DFT results

Ga5Al3Se7S (P3m1), at 2 GPa / r2SCAN meta-GGA / orientationally averaged effective hole mass (harmonic average): 0.479 mₑ
InGa₃As₃Bi (R3m) / r2SCAN meta-GGA / V/N: 26.3 Å³/atom
La₂Ru₃CoIn₄ (P-4m2) / r2SCAN meta-GGA / formation enthalpy: -0.05 eV atom⁻¹
Pt₂NiAl₃ (P-4m2), under 16 GPa pressure / v2-sregTM / calculated band gap: 0.00 eV
LuWF₆ (Fm-3m) / optB88-vdW / DOS near EF (about ±0.2 eV): 1.690 states/eV per atom / Voigt–Reuss–Hill shear modulus: 25.52 GPa / aggregate Young's modulus Y (VRH): 70.18 GPa / elastic tensor component C11: 252.9 GPa / elastic tensor component C12: 14.23 GPa / elastic tensor component C44: 1.46 GPa
NbS (I41md) / HSE06 hybrid DFT / calculated band gap: 0.00 eV
Ta₂HfS₄Te₂ (P3m1) / rev-vdW-DF2 / formation enthalpy: -0.94 eV atom⁻¹
YCo₂Sb₂ (I4/mmm) / DFT-LDA / calculated band gap: 0.00 eV
Ge₃S₂Te₄ (P3m1), under 4 GPa pressure / r²SCAN+rVV10 / V/N: 23.0 Å³/atom
Ga4Al2N5P (Cm), at 6 GPa / GGA-PBEsol / optical reflectivity at a wavelength of 589 nm: 22.27 % / index of refraction n for 589 nm light: 2.781 / extinction coefficient k at 589 nm: 0.121 / index of refraction n for 193 nm light: 2.785 / extinction coefficient k at 193 nm: 1.891
Ge₄SO₇ (R3) / PET-OMat-S (machine-learned potential) / lowest Γ-point phonon frequency excluding acoustic modes (imaginary reported as negative): 109.8 cm-1
Hf₈Ru₃Pt (P4/mmm) / PET-OMat-S (machine-learned potential) / formation enthalpy: -0.54 eV atom⁻¹
Cu₂SiSe₃ (Cc) / v2-sregTM / calculated band gap: 0.61 eV
Pt₆AgAu (P4/mmm) / r²SCAN-L / DOS near EF (about ±0.2 eV): 0.959 states/eV per atom
Au₃BiS₄ (C2/m) / PET-OMAD-S (machine-learned potential) (remark: without LO-TO splitting) / highest phonon wavenumber at q = 0 (without LO–TO splitting): 318 cm-1
Li₂TeI₆ (R-3) / DFT-LDA / formation enthalpy: -0.99 eV atom⁻¹
La12Zn3Al (P4/mmm) / HSE12+SOC / DOS near EF (about ±0.4 eV): 0.939 states/eV per atom
Ca₄FeNi₂C₅ (C2/m), (001) biaxial strain, ε = -1.5% / GGA-PBEsol (remark: not the ground state) / DOS near EF (about ±0.4 eV): 0.460 states/eV per atom / near-EF spin polarization: -45.53 % / largest local magnetic moment (spin contribution): 1.358 Bohr magnetons / energy difference ΔE with respect to the unstrained lattice: 2.386 meV atom⁻¹ / average of the two in-plane principal stresses (tension taken as positive): -1.695 GPa
kesterite Cu2ZnSiS4 (I-4) / GGA-PBEsol / V/N: 17.6 Å³/atom; vs observed: Cu2ZnSiS4 (Pmn21): volume = 18.26 Å³/atom (296 K, diffraction)
ScAl4N5 (Immm) / LAK / calculated band gap: 2.42 eV; vs observed: Sc0.20Al0.80N (wurtzite, P63mc): band gap = 5.4 eV (film, optical absorption)
CeNI, sheet / MACE-MPA-0 (machine-learned potential) / mean in-plane stiffness (2D Young's modulus): 105.0 N/m
NaSnH (P2₁/m) / r2SCAN meta-GGA (remark: doubtful: the gap is so narrow that the bands may be crossed or inverted) / calculated Eg^dir: 0.132 eV
Na₂AuBi (Cmcm) / r2SCAN meta-GGA / formation enthalpy: -0.46 eV atom⁻¹
Li₃Hg₂In₃Se₈ (P-4) / GGA-PBEsol / bulk elastic modulus: 37 GPa